Calculated properties

* SbS2 (P2_1): HSE06 calculated band gap 1.71 eV
* Y2WO12Se3 (P-1): HSE06 calculated band gap 4.76 eV
* rock salt europium selenide (Fm-3m): HSE06 calculated band gap 0.56 eV; vs experiment: optical gap 1.8 eV (fcc, 4f7 to 5d t2g gap)
* NaY2US6 (R3): r2SCAN+rVV10 calculated band gap 1.40 eV
* TiGeF6 (Fm-3m): HSE06 calculated band gap 4.06 eV
* C14H16O (P-1): HSE06 calculated band gap 4.36 eV
* PbNa2At4 (Cmmm): HSE06 calculated band gap 2.93 eV
* Ni5Al2 (Cccm): r²SCAN calculated band gap 0.00 eV
* C12H8Br2N2O2Os (Pc): HSE06 calculated band gap 2.84 eV
* La4N2Se2S (C2/m): GW (G0W0 from r2SCAN) calculated band gap 1.78 eV
* MnNa6F8 (Fm-3m): HSE06 calculated band gap 4.85 eV
* YTl2NaCl6 (P2_1/c): r2SCAN+rVV10 calculated band gap 4.60 eV
* C7H6MnN4O2 (P2_1/c): HSE06 calculated band gap 3.54 eV
* CaSrLi2Br6 (R3): HSE06 calculated band gap 5.89 eV
* V2MgO4 (P1): HSE06 calculated band gap 2.25 eV
* C10H6Br2Cl4CuN2 (C2/c): HSE06 calculated band gap 3.02 eV
* C8H12BGaIN4S2 (C2/m): HSE06 calculated band gap 3.39 eV
* Al9Au2Ba3 (Immm): r²SCAN calculated band gap 0.00 eV
* Ru3Sc2Si4 (C2/c): r²SCAN calculated band gap 0.00 eV
* tetragonal rubidium hexabromotellurate: HSE06 calculated band gap 2.54 eV; vs experiment: Rb2TeBr6 (Fm-3m): optical gap 2.19 eV (optical)
* MgSnP2O8 (C2/m): r²SCAN calculated band gap 3.78 eV
* BeCdS2 (Pna2_1): HSE06 calculated band gap 3.60 eV
* Fe2Si3 (P-4c2): HSE06 calculated band gap 0.69 eV
* MgTeO4 (Pnc2): HSE06 calculated band gap 3.33 eV
* Ni4MnY2P3 (P-4m2): r²SCAN calculated band gap 0.00 eV
* SnDyRbCl6 (P312): HSE06 (remark: 4f levels left out) calculated band gap 4.79 eV
* Pd2RhMo (P4mm): r²SCAN calculated band gap 0.00 eV
* MgCu2K2Cl6 (C2/m): HSE06 calculated band gap 3.75 eV
* Sc2GeO5 (C2/c): HSE06 calculated band gap 6.11 eV
* orthorhombic BiSbSe3 (Pnma): HSE06 calculated band gap 1.34 eV
* In4HgTe3 (P2/c): HSE06 calculated band gap 0.00 eV
* ZnEuBaS3 (Cmcm): HSE06 calculated band gap 1.10 eV